DFT results

hexagonal ordered Sn$_{0.5}$Ge$_{0.5}$ in P6$_3$mc was studied in DFT-r2SCAN, where its elastic constant C$_{44}$ equals 28.57 GPa.
Mg2Zn2Se3Te in P3m1 was studied in PET-MAD-S 1.6 (machine-learned potential), where its min. optical phonon freq. at Γ (imag. as negative) equals 36.20 cm-1.
orthorhombic Ni$_2$Ag$_3$Cu$_2$Ga in Pmmm (at p = 12 GPa) was studied in DFT-r2SCAN, where its total density of states (TDOS) at E$_F$ equals 0.252 states/eV per atom.
rosiaite-type strontium metaantimonate was studied in PET-OMat-S (machine-learned potential), where its V/N equals 15.1 Å^3/atom. Measurements on it find a volume of 14.35 Å³/atom (294 K, diffraction).
Within DFT-PBE, tetragonal K$_2$AuTlI$_6$ in P4/mmm is found to have a DOS within ~0.2 eV of E$_F$ of 0.332 states/eV per atom.
α′-Ag$_3$In (+0.5% biaxial strain parallel to (110)) was studied in SevenNet-l3i5 (machine-learned potential), where its energy relative to the unstrained structure equals 0.130 meV/atom and its mean biaxial stress (tension positive) equals 0.223 GPa.
tetragonal SnSi$_2$C$_3$ in I-4m2 was studied in PET-OMat-S (machine-learned potential), where its elastic constant C$_{44}$ equals 162.2 GPa.
A free-standing 2D crystal of tin monoxide (both in-plane lattice constants changed by -1%) was studied in DFT-PBE, where its calculated lowest direct bandgap equals 2.781 eV.
Within MACE-MPA-0 (machine-learned potential), rhombohedral MoAl$_5$ in R-3c is found to have a V/N of 15.2 Å^3/atom. Experimentally, MoAl5 (R-3c) has a volume of 15.47 Å³/atom (diffraction).
trigonal ordered GaTe$_{0.5}$Se$_{0.5}$ in P3m1 was studied in MACE-MPA-0+D3(BJ) (machine-learned potential), where its V/N equals 26.9 Å^3/atom.
double perovskite Ba2MgWO6 in Fm-3m (+1.6% biaxial strain in the (001) plane) was studied in DFT-PBEsol, where its low-frequency dielectric constant equals 24.3. When unstrained Ba2MgWO6 (complex perovskite, Fm-3m) is measured, the static permittivity is 19 (at microwave frequency).
Within PET-OMat-S (machine-learned potential), cubic KTlO$_2$ in Fd-3m is found to have a K$_0$ of 44 GPa.
Within PET-OMat-S (machine-learned potential), monoclinic ordered Ta$_{0.5}$Nb$_{0.5}$ in P2$_1$/m is found to have a heat of formation of 0.00 eV per atom.
Within DFT-PBEsol, hexagonal Ni$_2$AgIn in P-6m2 (+3% biaxial (0001) strain at constant perpendicular cell length) is found to have a DOS within ~0.4 eV of E$_F$ of 0.770 states/eV per atom, an energy relative to the unstrained structure of 20.73 meV/atom and a mean biaxial stress (tension positive) of 6.613 GPa.
monoclinic Ag$_4$PdAuSn$_2$ in Pm was studied in DFT-PBE, where its DOS within ~0.2 eV of E$_F$ equals 0.310 states/eV per atom.
cubic Ni$_2$PdSn in Fm-3m was studied in DFT-r2SCAN, where its total density of states (TDOS) at E$_F$ equals 0.555 states/eV per atom and its mean magnitude of the group velocity on the Fermi surface equals 6.176 10⁵ m/s.